monoclinic Cu3AsSe3S (Cm) by HSE → calculated minimum direct band gap 0.56 eV, mass density 5.33 g/cc, ΔE vs. competing phases 4 meV/atom
Cu2ZnSiS4 (Pmn21) by r²SCANh → average volume per atom 18.0 A^3/atom; vs experimental value: volume = 18.26 Å³/atom (296 K, diffraction)
tetragonal Y3Si6N11 (P4bm) by HSE → calculated electronic band gap 4.29 eV
monoclinic calcium orthotellurate (Ca3TeO6) (P21/c) by r²SCAN → clamped-ion permittivity ε_∞ computed with the r2SCAN functional 3.44
NaCl-type protactinium monocarbide by r²SCAN → magnetic moment 0.00 μB/atom
cubic Y4CoGa12 (Im-3m) by r²SCAN → mass density 6.73 g/cc, ΔE vs. competing phases 29 meV/atom, cohesive energy E_c 3.82 eV per atom, total DOS at the Fermi energy 0.27 per eV per atom
tetragonal NiGaAlO4 (P4122) by r²SCAN → magnetic moment 0.00 μB/atom
Fe2Pd (Fd-3m), interstitial N by r²SCAN → binding energy of a single interstitial N atom -1.63 eV, relaxation volume of one N interstitial 9.5 Å3, difference in total cell magnetic moment (with minus without one interstitial N atom) -0.27 μ_B